Calculated properties

## Ba5Pt2Au2 in Cmce
r²SCAN, with independent particles results
k_film(248 nm): 1.78
n_film(248 nm): 1.47

## antiperovskite La3AlN in Pm-3m
phonons alone in r²SCAN, at 300 K results
electron λ_mfp (300 K, r2SCAN, any SOC correction applied): 6.0 nm
ρ_ph(300 K) from r2SCAN with any SOC correction: 39.58 uOhm cm

## Mg2Sn2AsP3 in C2
r²SCAN, of the electrons alone, at long wavelengths results
n_max − n_min: 0.108
refr. index: 2.914

## Sr3Ge2B6O16 in P-1
r2SCAN results
V/N: 10.9 Å^3/atom
expt.: volume 10.87 Å³/atom (293 K, diffraction)

## Mn3Sn2 in Pnma
r²SCAN+DMFT at 600 K with a fixed double counting results
relative change in ρ at one-tenth of the assumed scattering rate: 1 %
S²σ (paramagnetic, DMFT, T = 600 K): 0.1 μW/(cm K²)
paramagnetic-state electron thermal conductivity at 600 K from dynamical mean-field theory: 6.5 W/m·K

## Ac3Al2Sn2 in Immm
r²SCAN+rVV10, with independent particles results
k_film(248 nm): 2.41
n_film(248 nm): 1.35

## Sc2ZrCo9 in R-3m
r2SCAN results
formation energy from the elements: -0.19 eV per atom

## spinel CoCr2O4 in Fd-3m
r2SCAN results
avg. screening shift (O 1s): 1.17 eV

## SrMnSb2 in P4/nmm, (101) surface
r2SCAN results
specific surface energy: 0.61 J m⁻²

## YMoN2 in P-1
DD-RSH-CAM with spin-orbit coupling results
computed energy by which the lowest direct gap exceeds the band gap with the DD-RSH-CAM functional: 0.27 eV

## Ni4SnAs3 in P-6m2
r2SCAN results
calculated density: 8.12 g/cm^3
E_compound − E_competing phases: 31 meV per atom
cohesive energy: 4.07 eV per atom
total DOS at the Fermi energy: 0.44 per eV per atom

## ordered Ga0.5Al0.5I2 in Pnna
HSE06 results
computed bandgap energy: 4.08 eV

## Zn2Ni3O8 in C2/m
r²SCAN+U results
computed bandgap energy: 1.06 eV

## Hf5Sn3C (11-22) surface in P6_3/mcm
r2SCAN results
E_vac − E_F: 3.89 eV

## Mg2HgS3 in Fdd2
G₀W₀@r²SCAN (with r²SCAN's spin-orbit coupling added) results
computed minimum direct band gap (G0W0+SOC): 3.29 eV
computed ΔE_g (direct minus fundamental, SOC-corrected G0W0): 0.00 eV

## Pt2InSe3 in P-3m1
r2SCAN results
V/N: 21.7 Å^3/atom

## Ba2NiZn in R3m
r²SCAN+rVV10 results
calculated density: 4.78 g/cm^3
E_compound − E_competing phases: 43 meV per atom
cohesive energy: 2.85 eV per atom
total DOS at the Fermi energy: 0.62 per eV per atom

## Bi2SiO5 in Cmc2_1, gap: HSE06, wavelength: 248, thickness: 500
r²SCAN with independent particles and HSE06's gap, at long wavelengths results
static refractive index in the independent-particle approximation: 2.11
long-wavelength birefringence in the independent-particle approximation: 0.068

## BiPdS in P213
r2SCAN results
minimum optical phonon frequency at q = 0: 58 cm-1
maximum zone-center phonon frequency without the nonanalytic correction: 255 cm-1

## Bi12ZnO20 in I23
r2SCAN results
remark: the magnetic order is undecided
net spin moment: 0.05 μB/atom

## Cu2HgSiSe3S in Cm, temperature: 300
HSE06 results
lattice thermal conductivity along the most conductive direction at 300 K from the Boltzmann transport equation with HSE06: 1.56 W/m·K
directionally averaged lattice thermal conductivity κ_L of the isotopically pure crystal at 300 K from the HSE06 phonon BTE: 1.46 W/m·K
4ph share of the total scattering rate of heat-carrying phonons at 300 K (HSE06 phonon BTE): 22.8 %
phonon mean free path at 50% cumulative lattice thermal conductivity at 300 K (BTE, HSE06): 83.0 nm
300 K lattice thermal conductivity (LTC) along a from the Peierls–Boltzmann equation using HSE06: 1.56 W/m·K
b-axis lattice thermal conductivity at 300 K (HSE06, phonon BTE): 1.52 W/m·K

## YTiN2 in R-3m
r2SCAN results
calculated density: 5.83 g/cm^3
E_compound − E_competing phases: 122 meV per atom
cohesive energy: 6.42 eV per atom
total DOS at the Fermi energy: 0.33 per eV per atom

## β-CdC2O4
r²SCAN+rVV10 results
bulk modulus B: 61 GPa

## HgSiN2 in Pna21, (100) surface
r2SCAN results
specific surface energy: 1.29 J m⁻²

## AgHg2AlSe4 in I-42m
r2SCAN results
e-ph coupling parameter for 0.1 doped holes per atom using the r²SCAN functional: 0.51
logarithmic average phonon frequency ω_log at 0.1 holes per atom in r2SCAN: 6.9 meV
T_c (anisotropic, r2SCAN, 0.1 holes/atom): 0.9 K
r2SCAN T_c for p-type doping of 0.1 holes per atom: 0.8 K

## Sr4PtCu3 in Pmm2, wavelength: 633, thickness: 10
PBEsol results
⟨σ_abs⟩/V over the 400–700 nm band for a small sphere in H₂O: 28.3 μm² per μm³
⟨σ_abs⟩/V over the 700–1350 nm band for a small sphere in H₂O: 8.0 μm² per μm³
⟨ε_2^inter⟩ (λ = 800–2500 nm): 21.3

## Lu2Sn2O7 in Fd-3m, (111) surface
r2SCAN results
specific surface energy: 1.30 J m⁻²

## Ta2Al4C5 in R-3m
r²SCAN+rVV10 results
net spin moment: 0.00 μB/atom

## MnFe2Ga3 in C2/m, double counting: fixed, bands: r2scan, kelvin: 600
r²SCAN+DMFT at 600 K with a fixed double counting results
relative change in ρ at one-tenth of the assumed scattering rate: 5 %
S²σ (paramagnetic, DMFT, T = 600 K): 0.0 μW/(cm K²)
paramagnetic-state electron thermal conductivity at 600 K from dynamical mean-field theory: 8.6 W/m·K

## Hg2BeTe3 in Cmc2_1
HSE06 results
computed bandgap energy: 1.21 eV

## CaCu5-type YCo5 (11-20) surface
r2SCAN results
E_vac − E_F: 3.97 eV

## Cs4FeGa3S8 in P1, temperature: 300, mass of: Cs, mass: 23.0
Boltzmann equation in r²SCAN, with Cs's mass set to 23 results
remark: without scattering by spins
orientation-averaged phonon thermal conductivity at 300 K from the Boltzmann transport equation using r²SCAN and a modified mass for one element: 1.26 W/m·K
lattice thermal conductivity along the most conductive direction at 300 K (BTE, r2SCAN, atomic mass of one element changed): 2.62 W/m·K
κ_lat along the lowest-conductivity axis (T = 300 K, BTE, r²SCAN, mass of one atomic species changed): 0.56 W/m·K
ratio of κ_ph along the most conductive direction to that along the least conductive at 300 K with one element assigned a different mass (Boltzmann transport, r²SCAN meta-GGA): 4.66
isotopically pure average lattice thermal conductivity at 300 K (r2SCAN, BTE, one element's mass changed): 1.27 W/m·K
a-axis lattice thermal conductivity κ_lat at 300 K with mass substitution on one element (r2SCAN, phonon BTE): 2.62 W/m·K